Computed values

DFT (r2SCAN) gives a slab cut parallel to the (100) plane of In3Zn2 (roughly 11 angstroms thick) an electron work function of 4.17 eV.

hybrid DFT (HSE06) predicts that substitutional Bi on the Te site (Bi_Te) in AgF6Te in No. 163 (1 of 4 replaced) has a density of states within about 0.4 eV of the Fermi energy of 0.152 states/eV per atom.

r2SCAN+D3(BJ) gives an ultrathin sheet of InO3Sb in No. 148 (2 layers thick) an average nearest-neighbour interatomic distance of 2.015 angstrom, a height difference Δz between the highest and lowest atoms of 10.93 angstrom and an average interlayer spacing of 6.706 angstrom.

Experimentally, bulk Zr0.5Ti0.5O2 (alloy, Pbcn) has a band gap of 3.65 eV (diffuse reflectance at room temperature). r2SCAN+rVV10 gives a (110)-oriented surface of ordered Zr0.5Ti0.5O2 in No. 109 (9.4 Å slab) a calculated minimum direct band gap of 3.396 eV.

SOGGA11 predicts that Cs2F6KTi in No. 225 has a density of states within about 0.4 eV of the Fermi energy of 0.423 states/eV per atom, a near-EF spin polarization of 99.37 % and a highest spin moment of any atom of 0.895 μ_B.

DFT-PBEsol predicts that Re substituting for Ir in IrO2 in P42/mnm (1 in 8) has a density of states within about 0.4 eV of the Fermi energy of 0.467 states/eV per atom, a near-EF spin polarization of -2.08 % and a highest spin moment of any atom of 0.320 μ_B.

As measured, SrY2O4 (Pnma) has a band gap of 6.1 eV (vacuum-ultraviolet reflectance). hybrid DFT (HSE06) predicts that strontium yttrium oxide in No. 63 has a calculated bandgap of 4.65 eV.

DFT (LDA) gives a neutral O self-interstitial (O_i) in silica in No. 36 (24-atom simulation cell, O-rich chemical potentials) (remark: doubtful: it includes the strain energy of another functional's geometry) a formation energy of 1.47 eV.

DFT (r2SCAN) gives Cd11RuTe12 in No. 5 a highest spin moment of any atom of 1.418 μ_B.

r2SCAN+rVV10 predicts that a (001)-oriented surface of Al2NiTi in No. 63 (12.5 Å slab) has an electron work function of 4.11 eV.

DFT (r2SCAN) gives Ag7Cu3 in No. 99 a density of states within about 0.2 eV of the Fermi energy of 0.267 states/eV per atom.

PET-OMat-S (machine-learned potential) gives Au6Hf2Ru in No. 12 a wavenumber of the lowest-lying optical phonon at the Brillouin zone centre (negative if imaginary) of 55.26 cm⁻¹.

MACE-MPA-0 (machine-learned potential) predicts that the (100) surface of Ta4Mo3 in C2/m (10.1 Å film) has a surface energy of 2.91 J m⁻².

rMS-RPBEl gives MoSi8Ta5 in No. 38 (remark: doubtful: it includes the strain energy of another functional's geometry) a ΔH_mix relative to Mo3Si4 (I4/mmm) and Ta3Si4 (I4/mmm) of 1.192 meV atom⁻¹.

DFT (r2SCAN) predicts that Au5Sn4 in No. 87 (remark: doubtful: it includes the strain energy of another functional's geometry) has a heat of formation of -0.01 eV/atom.

DFT (r2SCAN) predicts that a (110)-oriented surface of AuMg2Sr in No. 63 (8.2 Å slab) has a surface energy of 0.82 J m⁻².

CAM-B3LYP predicts that substitutional Se on the O site (Se_O) (site 2 of 3) in BaO3PtSr in No. 12 (1 of 18 replaced) (remark: doubtful: the cell isn't fully relaxed) has a calculated widest gap in the density of states around EF of 4.854 eV and a calculated ε(lowest unoccupied) − ε(highest occupied) of 4.854 eV.

DFT-PBEsol predicts that the (100) surface of Pb3S2Se in Immm (4.2 Å film) has a CBM depth below vacuum of 3.17 eV.

MACE-MPA-0 (machine-learned potential) gives Zr4AgZn in P4/mmm a V/N of 20.9 Å^3/atom.

DFT (LDA) gives Al2CaPtZn in No. 107 a density of states within about 0.2 eV of the Fermi energy of 0.489 states/eV per atom.

DFT-PBEsol predicts that substitutional I on the Se site (I_Se) (next to 2 Mn) in CsGdMnSe3 in No. 63 (1 of 18 replaced) (remark: not the ground state) has a calculated widest gap in the density of states around EF of 0.299 eV and a calculated ε(lowest unoccupied) − ε(highest occupied) of 0.000 eV.

SevenNet-0 (machine-learned potential) predicts that Al substituting for Ge in Ba2GeP2 in P21/c (1 in 8) has a substitutional energy of -0.35 eV.

vdW-DF-cx gives a neutral Au-site vacancy (V_Au) in AuBa2InO4 in No. 123 (cell size N_atoms = 32) (remark: doubtful: the moment doesn't fit the electron count, so bands are partly filled on this k-mesh) a net spin magnetisation per cell of 0.788 μ_B and a highest spin moment of any atom of 0.162 μ_B.

In experiments on Ni3B (orthorhombic, Pnma), the formation enthalpy is -88.9 kJ/mol (298 K). hybrid DFT (HSE06) predicts that trinickel boride in No. 82 (remark: doubtful: it includes the strain energy of another functional's geometry) has a heat of formation of -0.09 eV/atom.

DFT-PBEsol gives the (010) surface of CuFe2S3 in Pnma (4.8 Å film) a density of states within about 0.2 eV of the Fermi energy of 0.625 states/eV per atom.

hybrid DFT (HSE06) gives a neutral O-site vacancy (V_O) in O2PdRh in No. 166 (vs. pure elements, 28 atoms/cell) (remark: doubtful: it includes the strain energy of another functional's geometry) a formation energy of 3.14 eV.

DFT-PBEsol predicts that the (110) surface of Ca5RhPd4 in P4/mmm (5.0 Å film) has a surface energy of 0.81 J m⁻².

DFT (r2SCAN) gives a (11-20)-oriented surface of AsBiHf4P2 in No. 187 (9.3 Å slab) an average nearest-neighbour interatomic distance of 2.561 angstrom, an extent of the slab's atomic coordinates along the surface normal of 8.602 angstrom and a shortest interatomic distance of 2.442 angstrom.

PET-OMAD-S (machine-learned potential) predicts that a (11-20)-oriented surface of cadmium cyanamide in No. 166 (5.3 Å slab) has a surface energy of 0.49 J m⁻².

DFT-PBEsol predicts that a (001)-oriented surface of Ni7Zr2 in No. 12 (17.9 Å slab) has a density of states within about 0.2 eV of the Fermi energy of 1.003 states/eV per atom.

WC gives hexagonal close-packed ruthenium a density of states within about 0.4 eV of the Fermi energy of 0.814 states/eV per atom.

HSE06+D3(BJ) gives substitutional Cd on the Bi site (Cd_Bi) in tetradymite-type Bi2SeTe2 (1 of 14 replaced) a calculated ε(lowest unoccupied) − ε(highest occupied) of 0.000 eV.